compound  space group  system  observed  functional  remark  result
sillimanite (Al2SiO5)  -  Cr substituting for Si (Cr(Si)), 1 in 4  -  r2SCAN meta-GGA  -  substitution energy 3.93 eV
rutile (titania)  -  (100) face, 9.2 Å film  TiO2 (rutile, P42/mnm): electron affinity = 3.9 eV (approximate)  PW91  -  electron affinity 5.35 eV
BAlAsBi  No. 160  (11-20) face, 5.9 Å film  -  MS2  -  electron affinity 4.36 eV
HfTiTe4  P-3m1  Ta substituting for Hf, 1 in 4  -  optB86b-vdW  -  density of states within about 0.4 eV of the Fermi level 0.434 states/eV per atom
BiSbSe3  No. 160  isolated sheet, 1 layer  -  PBE+D3  doubtful: it includes the strain energy of another functional's geometry  formation energy -0.26 eV/atom
copper(I) oxide  No. 224  (111) face, 12.4 Å film  -  DFT (PBEsol)  doubtful: it includes the strain energy of another functional's geometry  surface energy 0.96 J/m2
ordered In0.75Ga0.25Sb  No. 215  -  -  DFT (PBEsol)  doubtful: it includes the strain energy of another functional's geometry  formation energy -0.07 eV/atom
δ-hafnium mononitride  -  (001) face, 11.3 Å film  HfN (Fm-3m): work function = 3.7 eV  r2SCAN meta-GGA  -  work function 2.22 eV
RhTaTe4  No. 31  -  -  r2SCAN+D3(BJ)  -  density of states within about 0.4 eV of the Fermi level 0.246 states/eV per atom
1T-vanadium ditelluride  -  -  -  DFT-LDA  -  density of states within about 0.2 eV of the Fermi level 0.895 states/eV per atom; mean Fermi velocity 2.900 10⁵ m/s; largest spin moment on one atom 0.000 μB; spin polarisation near the Fermi level 0.76 %
titanium monoselenide  No. 194  (10-10) face, 11.6 Å film  -  optB88-vdW  doubtful: it includes the strain energy of another functional's geometry  surface energy 1.05 J/m2
Bi3Se4  No. 166  isolated sheet, 2 layers  -  DFT-LDA  -  work function 4.81 eV
FeB-type TiSi  Pnma  (010) surface, 9.1 Å film  -  DFT-LDA  doubtful: it includes the strain energy of another functional's geometry  surface energy 2.29 J/m2
Zn2HgMgS4  No. 156  (11-20) face, 7.8 Å film  -  PET-OMat-S (machine-learned potential)  -  surface energy 0.31 J/m2
Cd3AlGaSnO8  Cm  -  -  MACE-MPA-0 (machine-learned potential)  -  formation energy -1.77 eV/atom
scandium mononitride  No. 139  O substituting for N (O(N)), under -3% of biaxial strain in the (001) plane, 1 in 16  -  MACE-MPA-0 (machine-learned potential)  -  substitution energy -3.55 eV
TiZrS3Se  No. 156  As substituting for S (As(S)) (site 2 of 3), 1 in 12  -  rev-vdW-DF2  -  substitution energy 2.40 eV
NiFeMn  No. 156  -  -  MACE-MPA-0 (machine-learned potential)  -  volume 11.1 Å³/atom
ordered PtS0.75Se1.25  No. 156  I substituting for S (I(S)) (site 1 of 3), 1 in 9  -  DFT-LDA  doubtful: it includes the strain energy of another functional's geometry  substitution energy 0.73 eV
cadmium(II) fluoride  -  (111)-oriented film, about 10 Å thick, with Cl for the outermost F  -  DFT (PBE)  -  ionization potential 8.17 eV
Cd3SeS2  No. 36  Al substituting for Cd (Al(Cd)) (next to 2 S and 2 Se), 5.56% Al  -  r2SCAN+D3(BJ)  -  computed widest gap near the Fermi level 1.430 eV; computed gap between filled and empty levels 0.000 eV
K2AgInCl6  Fm-3m  -  -  PET-OMAD-S (machine-learned potential)  -  bulk modulus 32 GPa
ZrHfCN  No. 123  Pb substituting for Hf (Pb(Hf)), 1 in 8  -  PET-MAD-S 1.6 (machine-learned potential)  -  substitution energy 6.34 eV
body-centered cubic molybdenum  -  (110) face, 6.7 Å film  work function = 4.95 eV ((110) face)  r2SCAN meta-GGA  -  work function 4.70 eV